Simulation summary

α-quartz SiO<sub>2</sub> (No. 154) was studied in HSE06, where its theoretical electronic band gap equals 7.67 eV. In experiments on it, the band gap is 9.0 eV (quartz, approximate).
A sheet of monoclinic CdTiCl<sub>6</sub> (No. 5) (1 layer) was studied in HSEsol, where its theoretical electronic band gap equals 3.33 eV.
Within PBEsol, Cu2S (P43212) is found to have a theoretical electronic band gap of 0.62 eV. Experimentally, Cu2S (phase not stated) has a band gap of 1.2 eV (0 K).
Within PBEsol, a monoclinic Sb<sub>4</sub>S<sub>3</sub>Te<sub>3</sub>(010) slab (No. 8) (6.1 Å film) is found to have a theoretical electronic band gap of 0.00 eV.
Sc3GaN4 (Pm-3m) was studied in PBE, where its theoretical electronic band gap equals 0.00 eV.
a cubic SnS<sub>2</sub>(001) slab (No. 227) (5.2 Å film) was studied in PBE, where its theoretical electronic band gap equals 1.33 eV. Experimentally, SnS2 (P-3m1) has a band gap of 2.21 eV (single crystal, grown by chemical vapor transport).
a monoclinic LiAsSe<sub>2</sub>(110) slab (No. 12) (5.4 Å film) was studied in PBE, where its theoretical electronic band gap equals 0.43 eV. In the lab, bulk LiAsSe2 (Cc) shows a band gap of 1.11 eV (powder).
a rhombohedral AlGaN<sub>2</sub>(10-10) slab (No. 166) (5.1 Å film) was studied in revTPSS, where its theoretical electronic band gap equals 0.00 eV.
Cd2SnO4 (Fd-3m) was studied in BLYP, where its theoretical electronic band gap equals 0.00 eV.
Within LDA, orthorhombic GaAlSbAs (No. 24) is found to have a theoretical electronic band gap of 0.74 eV.
monoclinic HfO2 (P21/c) was studied in PBE0@PBE, where its theoretical electronic band gap equals 6.62 eV. Measurements on HfO2 (P21/c) find a band gap of 6.0 eV (monoclinic, approximate).
orthorhombic SnPb<sub>2</sub>SiGe<sub>4</sub> (No. 38) was studied in PBE, where its theoretical electronic band gap equals 0.00 eV.